arsenopyrite-type RuSbTe (P21/c); DFT (r2SCAN); heat of formation: -0.38 eV per atom
CuMg2 (Pnma, orthorhombic); r2SCAN+rVV10; heat of formation: -0.01 eV per atom [experiment: CuMg2 (Fddd): formation enthalpy -28.8 kJ/mol (298 K)]
KH2Cl3 (Imm2, orthorhombic); r2SCAN+rVV10; heat of formation: -1.20 eV per atom
Na4H4O3 (Cm, monoclinic); DFT (r2SCAN); heat of formation: -1.20 eV per atom
Nb2Se9 (P-1); r2SCAN+rVV10; heat of formation: -0.59 eV per atom
In2BaTe (Cmcm, orthorhombic); r2SCAN+rVV10; heat of formation: -0.87 eV per atom
Sn2CdMgP4 (Pc, monoclinic); DFT (r2SCAN); heat of formation: -0.29 eV per atom
Ti3Cd2O8 (C2/m, monoclinic); DFT (r2SCAN); heat of formation: -2.71 eV per atom
NbKB2O6 (Cm, monoclinic); optB86b-vdW; heat of formation: -2.62 eV per atom
ZnCuTeI (Pmm2, orthorhombic); DFT (PBE); heat of formation: -0.28 eV per atom
Rb2I6BrCl (P-1, triclinic); r2SCAN+rVV10; heat of formation: -0.78 eV per atom
SnTiO3 (P-31m, trigonal); r2SCAN+rVV10; heat of formation: -2.56 eV per atom
TlSe-type GaInTe2 (I4/mcm, tetragonal); DFT (r2SCAN); heat of formation: -0.36 eV per atom
Nb2Na2TeS3 (P3m1, trigonal); DFT (r2SCAN); heat of formation: -1.22 eV per atom
SnICl (Imma, orthorhombic); r2SCAN+rVV10; heat of formation: -0.80 eV per atom
ZrSi2 (Cmcm, orthorhombic); DFT (r2SCAN); heat of formation: -0.66 eV per atom [experiment: formation enthalpy -159 kJ/mol (C49, 298 K)]
Zn2SiO4 (I-42m, tetragonal); DFT (r2SCAN); heat of formation: -2.23 eV per atom [experiment: Zn2SiO4 (R-3): formation enthalpy -1636.7 kJ/mol (298 K)]
PaPS (P21/c, monoclinic); r2SCAN+rVV10; heat of formation: -1.42 eV per atom
GaCaSi (P-6m2, hexagonal); DFT (r2SCAN); heat of formation: -0.53 eV per atom
PbSb2O6-type CaSb2O6; r2SCAN+rVV10; heat of formation: -2.13 eV per atom
Ag2RbPS4 (I-42m, tetragonal); r2SCAN+rVV10; heat of formation: -0.59 eV per atom
IrBaNaH6 (F-43m, cubic); DFT (PBEsol); heat of formation: -0.57 eV per atom
rutile-type RhO2; DFT (PBEsol); heat of formation: -0.90 eV per atom [experiment: formation enthalpy -245 kJ/mol, or -0.846 eV per atom (extrapolated from measurements at 850 to 1,050 K, at 298 K, from a solid-state electrochemical cell's emf)]
AlGa2Mg2 (P4/mbm, tetragonal); DFT (PBEsol); heat of formation: -0.10 eV per atom